{"compound": "Pb2LuSbO6", "space_group": "C2/m", "method": "DFT (r2SCAN)", "volume per atom [Å^3/atom]": 14.0}
{"compound": "O6 Pb1 V2", "space_group": "P-3", "method": "r²SCAN+rVV10", "volume per atom [Å^3/atom]": 12.7}
{"compound": "Br1 Cl2 Li1", "space_group": "R-3m", "method": "DFT (r2SCAN)", "volume per atom [Å^3/atom]": 24.2}
{"compound": "H5 Hf1 Li1 Mg1", "space_group": "P3m1", "method": "DFT (r2SCAN)", "volume per atom [Å^3/atom]": 9.3}
{"compound": "Ce1 O4 S2 Th2", "space_group": "I4/mmm", "method": "DFT (r2SCAN)", "volume per atom [Å^3/atom]": 16.4}
{"compound": "As1 O4 Rh1", "space_group": "Cmcm", "method": "DFT (r2SCAN)", "volume per atom [Å^3/atom]": 11.4}
{"compound": "cubic Laves phase NaAu2", "measured": "volume 20.16 Å³/atom (diffraction)", "method": "DFT (r2SCAN)", "volume per atom [Å^3/atom]": 20.1}
{"compound": "Li2 Mo1 Si4 Ti1", "space_group": "P4/mmm", "method": "DFT (r2SCAN)", "volume per atom [Å^3/atom]": 13.0}